Calculated properties

crystal & symmetry & system & measured & functional & remark & result \\
\hline
InGa₃O₆ & Cm, monoclinic & - & In0.5Ga1.5O3 (alloy, monoclinic beta-Ga2O3 type (dominant), C2/m): band gap 4.55 eV (film) & HSE06@PBE & - & calculated lowest direct band-gap energy E_dir 3.490 eV \\
WNbO4 & Cmmm & on the lattice of WVO4 & - & PW91 & - & mean density of states in a window of roughly ±0.2 eV centred on EF 0.504 states/eV per atom \\
BN & Fm3̄m, cubic & - & BN (F-43m): volume 5.91 Å³/atom (diffraction) & GFN1-xTB (tight binding) & - & average volume per atom 5.5 Å³/atom \\
rutile SnO₂ & P4₂/mnm, tetragonal & - & formation enthalpy -580.7 kJ/mol (tetragonal, 298 K) & DFT (PBEsol) & doubtful & formation energy -1.77 eV per atom \\
zinc-blende CdS & F-43m & +1.5% uniaxial strain along [001] & unstrained CdS (sphalerite, F-43m): band gap 2.42 eV (298 K) & DFT (PBEsol) & - & calculated energy band gap 0.98 eV \\
TaNbSb₂ & Pc, monoclinic & - & - & DFT (PBEsol) & - & formation energy -0.11 eV per atom \\
Ag & Fm-3m & - & bulk modulus 100 GPa (fcc) & DFT-LDA & - & bulk modulus 140 GPa \\
Hf₂ZrTiO₈ & Cmmm, orthorhombic & - & - & DFT (PBEsol) & - & lowest optical phonon frequency at Γ (imaginary shown as negative) 80.85 cm-1; one-third of the trace of the high-frequency dielectric tensor 5.521; direction-averaged n(0) 2.350 \\